Computed values

GW (G0W0 from r2SCAN) run on AlBNP (Pmc21) finished: theoretical min. direct gap = 2.088 eV
MACE-MPA-0+D3(BJ) (machine-learned potential) run on indium gallium phosphide InGa5P6 (P3m1, trigonal) finished: formation energy = -0.34 eV atom⁻¹
DFT-r2SCAN run on FeB-type TiSi (Pnma, orthorhombic), biaxial ε_∥ = -0.8%, (100) plane finished: average DOS within approximately ±0.2 eV of the Fermi level = 0.275 states/eV per atom, strain energy E_s = 1.847 meV atom⁻¹, direction-averaged in-plane stress σ_ip (positive for tension) = -2.501 GPa
DFT-r2SCAN run on Ba2In2O5 (Ima2), +1% biaxial strain in the (001) plane finished: static relative permittivity = 14.8
DFT-HSE06 run on ordered Ge2.5Si0.5N4 (F-43m, cubic), biaxial ε_∥ = +0.75%, (111) plane finished: theoretical min. direct gap = 3.182 eV
DFT-PBEsol run on intermetallic Ru4CoAl5 (P4/mmm, tetragonal) (remark: without LO-TO splitting) finished: highest-frequency Γ mode without LO–TO splitting = 387 cm^-1
DFT-r2SCAN run on Mg2GeSe4 (Fd-3m), at 1.5 GPa finished: minimum optical phonon frequency ω_min at the Γ point (imaginary modes negative) = 65.87 cm^-1
GFN1-xTB (tight binding) run on ordered AlP0.6As0.4 (R3m, rhombohedral), biaxial ε_∥ = +2.4%, (0001) plane finished: V/N = 22.2 A^3/atom
DFT-PBEsol run on AgTlTe (Pnma), -0.8% biaxial strain in the (001) plane finished: V/N = 26.7 A^3/atom [experiment: unstrained AgTlTe (Pnma): volume 27.63 Å³/atom (diffraction)]
r2SCAN+D3(BJ) run on Mo2SSe2Te (Pm), +1% biaxial strain in the (001) plane (remark: without LO-TO splitting) finished: highest-frequency Γ mode without LO–TO splitting = 398 cm^-1
TASK run on BaYAgS2Se (Cmcm, orthorhombic) finished: effective mass of electrons = 0.77 mₑ
v2-sregTM run on barium magnesium sulfide Ba2MgS3 (Immm, orthorhombic) finished: reciprocal of the direction-averaged inverse hole effective mass = 0.698 mₑ
DFT-r2SCAN run on Cu2In2S3O (Cm, monoclinic) finished: reciprocal of the direction-averaged inverse hole effective mass = 0.994 mₑ, maximum phonon frequency at Γ (simulation cell) = 526.6 cm^-1, mixing energy relative to CuInO2 and CuInS2 in the R-3m structure = 85.54 meV atom⁻¹
DFT-HSE06 run on NaYBi2O6 (R3) finished: formation energy = -1.77 eV atom⁻¹
DFT-r2SCAN run on Ca2MgSe3 (P-3m1) finished: reciprocal of the direction-averaged inverse hole effective mass = 0.450 mₑ
SevenNet-0 (machine-learned potential) run on lead cadmium zinc selenide PbCd2ZnSe4 (Pm, monoclinic) finished: bulk modulus B = 41 GPa